First-principles data

r2SCAN meta-GGA predicts that hexagonal AlTaNi2 in #194 (remark: metallic, and in good metals electrons carry most of the heat) has a Pugh's ratio B/G of 1.97, a vl of 5.86 km s⁻¹, a shear sound velocity of 3.22 km s⁻¹, a Debye velocity of 3.59 km s⁻¹, a θD of 452 K and a minimum phonon thermal conductivity of 1.2 W/m·K. Experimentally, AlTaNi2 (Fm-3m) has a Debye temperature of 299 K (calorimetric, low-temperature specific heat).
r2SCAN+rVV10 gives Li2AtBr in P3m1 a mh (∥ ab) of 0.89 m_0 and an effective mass of holes in the c direction of 48 m_0.
r2SCAN meta-GGA predicts that monoclinic PbMgRbCs in #11 has a mean atomic volume of 46.6 Å3/atom.
r2SCAN+rVV10 gives monoclinic VKPS5 in #12 a spin splitting between the valence band edges of 0.92 eV and a CBM offset between the two spin channels of 0.67 eV.